DFT results

r2SCAN+rVV10 predicts that TiOS in I4/m has a V/N of 15.1 Å³/atom.

r2SCAN gives ZrNbCN in #129 a V/N of 11.8 Å³/atom.

r2SCAN gives Ti5Ge2N8 in #65 a V/N of 9.9 Å³/atom.

r2SCAN gives α-bismuth tetratitanate a V/N of 12.3 Å³/atom. When it is measured, the volume is 12.19 Å³/atom (diffraction).

r2SCAN gives ZnAl4ZrN6 in #8 a V/N of 11.4 Å³/atom.

r2SCAN gives CoPt in Pmma a V/N of 13.4 Å³/atom. Measurements on CoPt (P4/mmm) find a volume of 13.34 Å³/atom (diffraction).

r2SCAN+rVV10 predicts that V2MoO8 in #35 has a V/N of 12.9 Å³/atom. When it is measured, the volume is 13.18 Å³/atom (diffraction).

r2SCAN gives CaNi4Sn2 in #140 a V/N of 16.3 Å³/atom.

PBEsol gives TiV4C4 in C2/m a V/N of 9.8 Å³/atom.

r2SCAN predicts that TlPb6BiNiSi6O21 in #161 has a V/N of 14.8 Å³/atom.

r2SCAN predicts that pyrochlore lanthanum dititanate in #227 has a V/N of 12.9 Å³/atom. Experimentally, La2Ti2O7 (P21) has a volume of 12.65 Å³/atom (diffraction).

r2SCAN+rVV10 predicts that Zn2(BF4)As in #122 has a V/N of 17.0 Å³/atom.

PBEsol predicts that V2CP MAX phase in P63/mmc has a V/N of 10.8 Å³/atom.

r2SCAN predicts that TlBaLaSc2Se2S4 in #9 has a V/N of 25.8 Å³/atom.

r2SCAN+rVV10 predicts that Ag6GeO4(SO4) in #141 has a V/N of 13.7 Å³/atom. In the lab, Ag6GeO4(SO4) (I41/amd) shows a volume of 14.42 Å³/atom (diffraction).

HSE06 predicts that Tm3YO6 in #206 has a V/N of 14.2 Å³/atom.